{"compound": "cubic antiperovskite Sr3SiO", "experiment": "Sr3SiO (Pnma): volume = 25.54 Å³/atom (diffraction)", "method": "r²SCAN", "average volume per atom [Å3/atom]": 25.5}
{"compound": "PbFCl-type NdSeF", "method": "r²SCAN", "average volume per atom [Å3/atom]": 19.3}
{"compound": "Pd3Sn", "space_group": "Pmmn, #59", "method": "PBEsol+DMFT", "largest long-lived d-shell local moment in the paramagnetic state [μ_B]": 0.015, "largest instantaneous d-shell moment m_inst [μ_B]": 0.673, "m*/m_band": 1.032}
{"compound": "Mg2RuAg", "space_group": "P4/mmm", "method": "PBEsol", "average volume per atom [Å3/atom]": 15.9}
{"compound": "rock-salt SrO", "space_group": "Fm-3m", "experiment": "shear modulus = 58.7 GPa (300 K, Hill average of single-crystal elastic constants), Young's modulus = 143 GPa (cubic, 293 K, polycrystal average from single-crystal data), C11 = 160.1 GPa (cubic, single crystal, 300 K), C12 = 43.5 GPa (rock salt, single crystal), C44 = 59 GPa (cubic, single crystal, 300 K)", "method": "PBEsol", "directional harmonic mean hole mass ⟨1/m_h*⟩⁻¹ [m_e]": 0.802, "Hill shear modulus [GPa]": 59.48, "E_Hill [GPa]": 147.3, "elastic constant C11 [GPa]": 185.6, "elastic constant C12 [GPa]": 47.96, "elastic constant C44 [GPa]": 53.95}
{"compound": "magnesium germanium phosphide", "space_group": "R3m, #160", "method": "RPA@r²SCAN", "ΔE_f [eV per atom]": -0.25}
{"compound": "CoSeS", "space_group": "Pmn2_1, #31", "method": "PBEsol+DMFT", "remark": "doubtful: the result may owe much to the strain of another method's geometry", "largest long-lived d-shell local moment in the paramagnetic state [μ_B]": 0.723, "m*/m_band": 2.394}
{"compound": "SrCaAu2Zn2", "space_group": "P2_1/c, #14", "system": "superlattice with a 2 + 2 repeat", "method": "HSE06", "ΔE_f [eV per atom]": -0.56}
{"compound": "Mn2Ga2Se5", "system": "sheet, two layers, parallel, Se over Ga", "method": "HSE06", "IP [eV]": 4.53}
{"compound": "ordered Hf0.5Zr0.5Nb", "space_group": "Cmm2, #35", "method": "PET-OMat-S (machine-learned potential)", "average volume per atom [Å3/atom]": 20.5}
{"compound": "TaNbPd2", "space_group": "Pccm", "system": "2 + 2 superlattice", "method": "PBEsol", "ΔE_f [eV per atom]": -0.33}
{"compound": "WIr5", "space_group": "Cmmm", "method": "PBEsol", "unit-cell edge length a [Å]": 3.856, "lattice parameter b [Å]": 11.50, "lattice parameter c [Å]": 3.870, "density [g/cc]": 22.15, "avg. NN distance r_NN [Å]": 2.685, "mean interatomic distance between iridium and its 12 nearest neighbouring atoms [Å]": 2.729}